Simulation summary

## Ti2VCo3 in P3m1, external pressure of 6 GPa
DFT (LDA) results
atomic volume: 11.5 Å^3/atom

## CuC5N3H4S in P2_1, (001) in-plane biaxial strain of -0.5%
PBE+D3(BJ) results
atomic volume: 11.3 Å^3/atom
experiment: unstrained CuC5N3H4S (P21): volume 12.08 Å³/atom (293 K, diffraction)

## ordered PbHf0.5Ti0.5O3 in I4mm, (100) in-plane biaxial strain of +1%
PET-OMAD-S+D3(BJ) (machine-learned potential) results
atomic volume: 13.0 Å^3/atom

## InGaSe2 in R3m, +4.5% uniaxial strain along [1-100]
rev-vdW-DF2 results
atomic volume: 27.8 Å^3/atom

## PdNi2 in P-3m1
DFT-PBE results
atomic volume: 12.6 Å^3/atom

## PtCu5 in Cmmm, ε_[001] = +1%, uniaxial
DFT-PBEsol results
atomic volume: 12.1 Å^3/atom

## AgLi7O4 in R-3m
DFT-PBEsol results
atomic volume: 12.5 Å^3/atom

## PtCu3 in Pm-3m
DFT-PBEsol results
atomic volume: 12.3 Å^3/atom

## W2MoVS8 in Pmm2, (010) in-plane biaxial strain of +1.5%
PBE+D3(BJ) results
atomic volume: 17.5 Å^3/atom

## Ti3NiSi4 in Pmm2, external pressure of 16 GPa
DFT-PBE results
atomic volume: 12.5 Å^3/atom

## ilmenite-type manganese metastannate in R-3, (0001) in-plane biaxial strain of -2.25%
rigid-ion Morse (force field) results
atomic volume: 11.8 Å^3/atom
experiment: unstrained MnSnO3 (R-3): volume 12.02 Å³/atom (diffraction)

## TaMoGeSi3 in P4mm
PET-OMat-S (machine-learned potential) results
atomic volume: 14.6 Å^3/atom

## ReO3-type aluminum fluoride, (001) in-plane biaxial strain of -2%
DFT (LDA) results
atomic volume: 11.0 Å^3/atom
experiment: unstrained AlF3 (R-3c): volume 10.92 Å³/atom (diffraction)

## PdPtCl4 in Pc
DFT-PBEsol results
atomic volume: 24.2 Å^3/atom

## tetragonal silver niobate
DFT-PBEsol results
atomic volume: 11.9 Å^3/atom
experiment: AgNbO3 (Pbcm): volume 12.15 Å³/atom (292 K, diffraction)

## indium suboxide in Pn-3m
vdW-DF-cx results
atomic volume: 22.5 Å^3/atom